First-principles data

r2SCAN+U run on rhombohedral CdCrF6 (space group R-3) finished: average volume per atom = 13 A^3/atom [expt.: volume 13.42 Å³/atom (diffraction)]
r2SCAN run on trigonal HfIKO6 (space group P312) finished: theoretical minimum vertical gap between the valence and conduction bands = 3.03 eV
PBE run on orthorhombic AlCo3FeSi (space group Immm) finished: average volume per atom = 11 A^3/atom
HSE06 run on rhombohedral Al3H12O12V (space group R-3) finished: theoretical minimum vertical gap between the valence and conduction bands = 3.66 eV